First-principles data

MACE-MPA-0 (machine-learned potential) predicts that Sc6As2PSb3 (space group C2/m) has a volume of 22.6 Å³/atom.

HISS gives AgCu5 (space group P4/mmm) (at 5 GPa) a volume of 12.5 Å³/atom.

HSE06 predicts that Ti5MoAl2C4 (space group P3m1) has a volume of 12.3 Å³/atom.

r2SCAN+SOC gives Ta2ZnAl (space group Amm2) a volume of 16.2 Å³/atom.

r2SCAN+SOC gives Au3GaBi2 (space group I4/mmm) a volume of 23.8 Å³/atom.

PBEsol gives ordered Mg0.5Cd0.5S0.5Te0.5 (space group R3m) a volume of 28.3 Å³/atom.

r2SCAN+rVV10 predicts that Pb2SnSTe2 (space group P3m1) ((0001) plane strained biaxially by +0.8%) has a volume of 30.8 Å³/atom.

LDA gives 2H β-GaSe a volume of 23.6 Å³/atom. In experiments on GaSe (P63/mmc), the volume is 24.13 Å³/atom (diffraction).

MACE-MPA-0 (machine-learned potential) gives ordered Ga0.6Al0.4P0.4As0.6 (space group R3m) a volume of 22.4 Å³/atom.

PET-OMat-S (machine-learned potential) predicts that Ir4NiPd3Si4 (space group I-42m) has a volume of 14.1 Å³/atom.

SG4 gives LiSr2AsO (space group P4/mmm) a volume of 20.7 Å³/atom.

rVV10 gives BeMgSn2P4 (space group I-42m) a volume of 22.8 Å³/atom.